cubic Ta₃AlC₄ [No. 221] was studied in r2SCAN, where its calculated bandgap equals 0.00 eV.

Within DD-RSH-CAM with spin-orbit coupling, trigonal ZnZrCl₆ [No. 163] is found to have a calculated bandgap of 6.26 eV.

LiGeSbTe3 [P3m1] was studied in r2SCAN+rVV10, where its calculated bandgap equals 0.85 eV.

Within GW (G0W0@r2SCAN), monoclinic Ca₆OS₅ [No. 12] (start: r²SCAN) is found to have a calculated bandgap of 4.50 eV.

Within r2SCAN, orthorhombic Ba₃In [No. 62] is found to have a calculated bandgap of 0.00 eV.

orthorhombic BaPtAs₂ [No. 63] was studied in r2SCAN, where its calculated bandgap equals 0.00 eV.

rhombohedral Sc₃AlO₆ [No. 148] was studied in an optimally tuned hybrid, where its calculated bandgap equals 7.28 eV.

orthorhombic Cs₂PdBi₂ [No. 63] was studied in HSE06, where its calculated bandgap equals 0.99 eV.

CdGaBO4 [I-4] was studied in HSE06, where its calculated bandgap equals 4.28 eV.

tetragonal Ag₂HgGeSe₄ [No. 121] was studied in HSE06, where its calculated bandgap equals 0.49 eV.

Within HSE06 with spin-orbit coupling, orthorhombic HgCdPCl [No. 51] is found to have a calculated bandgap of 2.61 eV.

Within HSE06, Zn5Se4S [I-4] is found to have a calculated bandgap of 2.53 eV. In experiments on ZnS0.2Se0.8 (P63mc), the band gap is 2.84 eV (nanostructure, UV-vis absorption edge).

Within DD-RSH-CAM with spin-orbit coupling, RbClO4 [Pnma] is found to have a calculated bandgap of 11.59 eV.

Within HSE06, SrCaSn [Pnma] is found to have a calculated bandgap of 0.65 eV.

Within an optimally tuned hybrid with spin-orbit coupling, chalcopyrite cadmium silicon arsenide [No. 122] is found to have a calculated bandgap of 1.50 eV. In experiments on it, the band gap is 1.6 eV.

Within HSE06, monoclinic Ca₇Ge₃N₂ [No. 12] is found to have a calculated bandgap of 0.00 eV.